We ran PBE on KBiSn2O6 in Amm2 (+2% uniaxial strain along [010], other dimensions held) and found that its computed band gap Eg is 0.78 eV.

When a 2D slab of GeSb₂Te₄ is calculated with HSE06@PBE, the computed band gap Eg is 0.76 eV.

When Ba₂BiNbO₆ in P4/mmm, tetragonal is calculated with PW91, the cell volume per atom is 16.4 Å3/atom.

We ran PBE on AgAu₃Cd₃Co in P4mm, tetragonal (ε_[001] = -0.8%, uniaxial) and found that its density of states within about 0.2 eV of the Fermi energy is 0.557 states/eV per atom, its spin polarisation of the electronic states near the Fermi level is -47.81 %, its largest single-site spin moment (m_max) is 1.511 μ_B, its strain energy is 0.117 meV/atom and its σ (uniaxial, tension positive) is -0.241 GPa.

When BrIK₂ in P4/mmm, tetragonal is calculated with revPBE, the mh* (harmonic average over directions) is 1.178 mₑ.

When AlF3 in Pm-3m (+2% biaxial strain in the (001) plane, other dimensions held) is calculated with PBEsol, the CBM effective mass is 0.54 mₑ.

Experimentally, unstrained Ta2O5 (Pmmm) has a volume of 12.73 Å³/atom (diffraction). We ran CHGNet 0.3.0 (machine-learned potential) on Ta2O5 in Pmmn (-1.5% biaxial strain in the (001) plane) and found that its cell volume per atom is 13.9 Å3/atom.

When perovskite KMgF3 in Pm-3m (+3% uniaxial strain along [110]) is calculated with PBE, the computed smallest direct gap is 7.484 eV.

When AlInN₂ in P3m1, trigonal (+1.5% [0001] uniaxial strain, lateral dimensions fixed) is calculated with PBE, the average nearest-neighbor distance is 1.994 Å, the minimum first-shell distance around Al is 1.897 Å and the maximum first-shell Al–neighbour separation r_max is 2.013 Å.

When CdTe₂Zn in R3m, rhombohedral is calculated with PBEsol, the incompressibility is 46 GPa.

When O₃PbZr in P4mm, tetragonal is calculated with r2SCAN, the computed smallest direct gap is 3.012 eV.

We ran PBEsol on Li₃Nb₂O₉Ta in Cm, monoclinic (remark: without LO-TO splitting) and found that its maximum zone-center phonon frequency (no LO-TO splitting) is 898 1/cm.

When O₈Ti₃Zr in Cm, monoclinic (ε_[100] = +2%, uniaxial) is calculated with PBEsol, the computed band gap Eg is 2.32 eV.

When CsKBrI in P4mm is calculated with PET-OMAD-S (machine-learned potential), the c44 is 3.82 GPa, the Poisson's ratio νH in the Hill approximation is 0.262, the polycrystalline longitudinal elastic wave velocity vl is 2.293 km/s, the isotropic aggregate VS is 1.302 km/s and the θD^el is 120.2 K.

We ran PET-OMat-S (machine-learned potential) on HfSi₄W₂Zr in Pm, monoclinic and found that its cell volume per atom is 15.8 Å3/atom.

We ran PBEsol on orthorhombic perovskite NbO₃Rb (ε_[001] = -2.4%, uniaxial) and found that its lowest q = 0 optical phonon frequency ν_opt (minus sign if imaginary) is -146.6 1/cm, its mean clamped-ion dielectric constant is 5.688 and its polarization-averaged long-wavelength refractive index is 2.385.

We ran PBE on O₆Pb₂RuTi in Pmm2, orthorhombic (biaxial ε∥ = +1.6%, (001) plane) and found that its cell volume per atom is 12.9 Å3/atom.

When Co₆Fe in Cmcm, orthorhombic is calculated with LDA (remark: doubtful: it includes the strain energy of another functional's geometry), the formation energy from the elements is 0.23 eV atom⁻¹.

Experiment gives unstrained CsH2O4P (P21/m) a refractive index of 1.508 (at 589 nm, least principal value, optical microscopy). When ferroelectric CsH₂O₄P (biaxial ε∥ = -1.6%, (001) plane) is calculated with PBEsol, the lowest q = 0 optical phonon frequency ν_opt (minus sign if imaginary) is 33.05 1/cm, the mean clamped-ion dielectric constant is 2.472 and the polarization-averaged long-wavelength refractive index is 1.572.

When MgZnO2 in P-4m2 is calculated with PBEsol (remark: without LO-TO splitting), the maximum zone-center phonon frequency (no LO-TO splitting) is 537 1/cm.

Measurements on unstrained AlNi (Pm-3m) find a density of 5.9 g/cm³ (298 K). When B2 AlNi (biaxial ε∥ = -0.75%, (001) plane) is calculated with PBEsol, the crystal density is 6.083 g/cm3, the average nearest-neighbor distance is 2.477 Å, the minimum first-shell distance around Al is 2.477 Å, the maximum first-shell Al–neighbour separation r_max is 2.477 Å and the lattice strain perpendicular to the (001) planes is 1.198 %.

When HfO₈Ta₃ in Cmmm, orthorhombic is calculated with LDA (remark: doubtful), the density of states within about 0.4 eV of the Fermi energy is 0.800 states/eV per atom.

We ran PBE on O₄SnZr in C2, monoclinic and found that its CBM effective mass is 0.79 mₑ.

We ran r2SCAN on HfN₂Zr in P6̄m2, hexagonal (in the HfTiN₂ lattice) and found that its density of states within about 0.2 eV of the Fermi energy is 0.223 states/eV per atom and its ⟨vF⟩ is 5.156 10⁵ m/s.

When AlBi₂FeO₆ in R3̄, rhombohedral (biaxial ε∥ = +1%, (0001) plane) is calculated with HSE06, the net magnetization is 0.50 Bohr magnetons per atom.

We ran MACE-MPA-0 (machine-learned potential) on Mg₄O₆Pd in R3̄c, rhombohedral (remark: without LO-TO splitting) and found that its maximum zone-center phonon frequency (no LO-TO splitting) is 640 1/cm.

When NbSi₄Ti₃ in Pmmm, orthorhombic (biaxial ε∥ = +1.5%, (100) plane) is calculated with PBE, the maximum first-shell Si–neighbour separation r_max is 2.971 Å and the lattice strain perpendicular to the (100) planes is -1.322 %.

We ran PET-OMat-S (machine-learned potential) on MgSnTe₂ in R3̄m, rhombohedral and found that its c44 is 28.70 GPa, its Poisson's ratio νH in the Hill approximation is 0.267, its polycrystalline longitudinal elastic wave velocity vl is 3.645 km/s, its isotropic aggregate VS is 2.055 km/s and its θD^el is 219.3 K.

We ran AM05 on P₃Sc₂Tl in P6̄m2, hexagonal (under 5 GPa pressure) (remark: doubtful) and found that its density of states within about 0.2 eV of the Fermi energy is 0.279 states/eV per atom.

We ran PBE+D3 on Cu₃PS₄ in Pc, monoclinic and found that its density of states within about 0.4 eV of the Fermi energy is 0.487 states/eV per atom.

We ran r2SCAN on InO₃Sc in R3c, rhombohedral (remark: doubtful: it includes the strain energy of another functional's geometry) and found that its formation energy from the elements is -2.84 eV atom⁻¹.

When B₄NP₃ in P4̄3m, cubic is calculated with LDA, the c44 is 221.4 GPa, the Poisson's ratio νH in the Hill approximation is 0.133, the calculated Vickers hardness (empirical relation) is 29.32 GPa, the polycrystalline longitudinal elastic wave velocity vl is 12.03 km/s, the isotropic aggregate VS is 7.824 km/s and the θD^el is 1193 K.